At the HSE level, CuK₂NbS₄ [No. 70] (lattice parameters and atomic positions from r2SCAN+rVV10) shows a calculated band gap of 2.98 eV.
According to HSE06 with spin-orbit coupling, La10OSe14 [I41/acd] (on the r2SCAN+rVV10 structure) has a calculated band gap of 2.16 eV.
At the revPBE level, Cu₂S₄SnTl₂ [No. 72] shows a calculated band gap of 0.34 eV. In experiments on Cu2S4SnTl2 (Ibam), the band gap is 1.4 eV (powder).
At the HSEsol level, Tl3VS4 [I-43m] shows a calculated band gap of 2.78 eV. When it is measured, the band gap is 1.76 eV (cubic, photoconductivity).
According to G₀W₀@HSE06, Na3WO4Cl [P4/nmm] (on the r2SCAN structure) has a calculated band gap of 8.03 eV.
At the HSEsol level, delafossite CuGaO2 [R-3m] shows a calculated band gap of 2.55 eV. Experiment gives CuGaO2 (R-3m) a band gap of 2.55 eV (powder, optical absorption).
According to G₀W₀@r2SCAN, orthorhombic ZnGeN2 [Pna21] (on the r2SCAN structure) has a calculated band gap of 3.47 eV. As measured, it has a band gap of 3.3 eV (approximate value).
At the r2SCAN0 level, H-form phosphorus pentoxide shows a calculated band gap of 9.22 eV. Experiment gives P4O10 (amorphous) an optical gap of 8.6 eV (UV absorption edge).
At the DD-RSH-CAM with spin-orbit coupling level, Li2In2SiS6 [Cc] (on the r2SCAN structure) shows a calculated band gap of 4.03 eV. In the lab, it shows a band gap of 3.61 eV (powder).
At the LC-ωPBE level, Ba₂GdInTe₅ [No. 36] (lattice parameters and atomic positions from r2SCAN+rVV10) shows a calculated band gap of 5.67 eV.
According to HSE, ferberite (FeWO4) [P2/c] has a calculated band gap of 2.39 eV.
According to GLLB-SC, bismuth thiophosphate [No. 73] (lattice parameters and atomic positions from r2SCAN+rVV10) has a calculated band gap of 2.95 eV.